Simulation summary

- ZrTi2(10-10) (P6/mmm), film 16.1 angstroms in thickness: DFT (PBEsol) surface energy γ 2.2 J/m^2
- 4H-SiC (P63mc), neutral C vacancy (site 2 of 2), 32-atom cell: DFT (PBEsol) calculated largest spacing between adjacent energy levels near the Fermi level 0.586 eV, calculated energy of the lowest unoccupied state relative to the highest occupied state 0.000 eV; vs experiment: undoped SiC (4H, P63mc): band gap = 3.26 eV (below 5 K)
- TiCu6Ga (P4/mmm), Li_Ga center, 1/4 substitution: rev-vdW-DF2 electronic DOS in a window of about ±0.4 eV centered on the Fermi energy 0.660 states/eV per atom
- Mn3Sn (P6_3/mmc): DFT (PBE) largest on-site spin moment 1.831 Bohr magnetons; vs experiment: ordered moment = 3 μB (for Mn, by neutron diffraction)
- TiNbRu4Al2(10-10) (R-3m), film 3.7 angstroms in thickness: DFT (r2SCAN) WF 4.2 eV
- MgTiO3, neutral Mg-on-Ti antisite in a sheet, 30-atom cell: r²SCAN+D3(BJ)-ATM M_tot per cell 2 Bohr magnetons, largest on-site spin moment 0.302 Bohr magnetons
- RbO (Immm): DFT (PBEsol) formation enthalpy -1.1 eV atom⁻¹; vs experiment: formation enthalpy = -472 kJ/mol for Rb2O2 (298 K)
- HfTa2TiO8 (Cmm2): SevenNet-l3i5 (machine-learned potential) formation enthalpy -2.9 eV atom⁻¹